the study of a defect (r2SCAN, against HSE06's band edges) gives a H interstitial defect in As$_{2}$BeSi in Pna2$_{1}$ a defect formation energy for a midgap Fermi level, minimized over the allowed atomic chemical potentials of 2.03 eV.
r2SCAN+rVV10 gives Bi$_{6}$S$_{5}$Se$_{2}$Te$_{4}$Zn$_{2}$ in P-3m1 a density of 6.84 g/cm3, a signed distance to the hull of all other phases (positive above) of 60 meV atom⁻¹ and a cohesive energy of 3.05 eV/atom.
r2SCAN predicts that a (100) slab of Al$_{16}$Mg$_{13}$ in I-43m has a surface energy per unit area of 0.74 J m⁻².
r2SCAN gives a (10-11) slab of As$_{3}$LaZn$_{3}$ in R-3 a surface energy per unit area of 0.58 J m⁻².
r2SCAN gives C$_{5}$Mn$_{10}$Zn$_{2}$ in C2/m a magnetization M of 1.54 μB per atom.
r2SCAN gives a (015) slab of B$_{4}$TiW$_{2}$ in Immm a vacuum work function of 4.62 eV.
r2SCAN predicts that Sc3TlSb2Te2 in R-3m has a magnetization M of 0.00 μB per atom.
r2SCAN predicts that the (001) surface of HfTiO4 in P-1 has an E$_{ad}$ (intact H$_{2}$, r2SCAN) of -0.07 eV.
r2SCAN predicts that a (105) slab of BiSc$_{2}$Sn$_{3}$ in I4$_{1}$/amd has a vacuum work function of 4.15 eV.
r2SCAN+U+rVV10 predicts that CuO$_{5}$Zr$_{2}$ in P-1 has a density of 5.91 g/cm3 and a signed distance to the hull of all other phases (positive above) of 64 meV atom⁻¹.
r2SCAN gives C$_{41}$Si$_{39}$ in Pm a formation enthalpy of -0.25 eV/atom.
r2SCAN+rVV10 predicts that Nb$_{3}$O$_{22}$S$_{4}$V in P2 has a magnetization M of 0.00 μB per atom.
HSE06 predicts that Ca$_{2}$Mn$_{2}$Nd$_{2}$O$_{9}$ in P321 has a formation enthalpy of -2.67 eV/atom.
r2SCAN predicts that Cu$_{3}$N$_{2}$S$_{3}$Zr$_{2}$ in R3m has a density of 5.50 g/cm3, a signed distance to the hull of all other phases (positive above) of 36 meV atom⁻¹, a cohesive energy of 5.24 eV/atom and a total density of states (TDOS) at E$_{F}$ of 0.37 per eV per atom.
r2SCAN+rVV10 predicts that Zr3Ti2ZnSb3 in P63/mcm has a density of 7.55 g/cm3, a signed distance to the hull of all other phases (positive above) of 7 meV atom⁻¹, a cohesive energy of 4.94 eV/atom and a total density of states (TDOS) at E$_{F}$ of 0.39 per eV per atom.
r2SCAN predicts that AlTiY in I4/mmm has a G of 35 GPa and a Young's modulus E of 91 GPa.
r2SCAN+U predicts that a (101) slab of FeO$_{32}$Ti$_{15}$ in I-4m2 (on: anion) has an E$_{ads}$(H) on an anion of -2.33 eV.
r2SCAN+rVV10 predicts that Ba$_{7}$Bi$_{3}$O$_{2}$ in I4/mmm has a cell volume per atom of 34.8 Å³/atom.
r2SCAN+rVV10 predicts that Ag2MgSiSe4 in I-42m has a cell volume per atom of 24.8 Å³/atom.
r2SCAN predicts that orthorhombic tin monosulfide in Pnma has a bulk modulus of 26 GPa. Measurements on SnS (Pnma) find a bulk modulus of 38.68 GPa (polycrystal, 97% dense, ultrasonic speeds).
r2SCAN gives Cu$_{2}$NiZn$_{2}$ in I4/mmm a density of 8.83 g/cm3, a signed distance to the hull of all other phases (positive above) of 15 meV atom⁻¹, a cohesive energy of 3.22 eV/atom and a total density of states (TDOS) at E$_{F}$ of 0.33 per eV per atom.
r2SCAN predicts that CoNi$_{3}$Si$_{4}$ in R3 has a formation enthalpy of -0.41 eV/atom.
r2SCAN gives HfPd$_{6}$Sn in P4/mmm a computed electronic band gap of 0.00 eV.
r2SCAN predicts that Be$_{7}$CuZn$_{4}$ in R3m has a density of 5.31 g/cm3, a signed distance to the hull of all other phases (positive above) of 62 meV atom⁻¹, a cohesive energy of 3.01 eV/atom and a total density of states (TDOS) at E$_{F}$ of 0.22 per eV per atom.
r2SCAN gives Zn15Os(CO3)16 in R-3 a density of 4.73 g/cm3, a signed distance to the hull of all other phases (positive above) of 33 meV atom⁻¹ and a cohesive energy of 5.12 eV/atom.
HSE06 predicts that Ba$_{3}$Ir$_{2}$O$_{9}$ in R-3c has a computed electronic band gap of 2.35 eV.
G₀W₀@r2SCAN predicts that CsAgTe in Pmma (start: r²SCAN) has a lowest direct E$_{g}$^QP (G0W0 from r2SCAN) of 2.95 eV and a smallest vertical gap minus band gap by single-shot GW on r2SCAN orbitals of 0.00 eV.
the study of doping limits (r2SCAN, against HSE06's band edges) predicts that silver metasilicate in C2/c has a p-type dopability limit above the valence band edge of 1.01 eV and an upper limit of the Fermi level under n-type doping, measured down from the CBM of 0.48 eV.
r2SCAN+rVV10 predicts that Bi$_{4}$Cs$_{5}$LaTe$_{10}$ in Cmcm has a G of 15 GPa and a Young's modulus E of 38 GPa.
r2SCAN gives CN$_{2}$YZr$_{2}$ in P4/nmm a formation enthalpy of -1.61 eV/atom.
HSE06 gives BaHfInLaO$_{6}$ in Pc a computed minimum direct band gap of 5.97 eV.
r2SCAN gives Hf$_{2}$IrRe in P4/mmm a formation enthalpy of -0.79 eV/atom.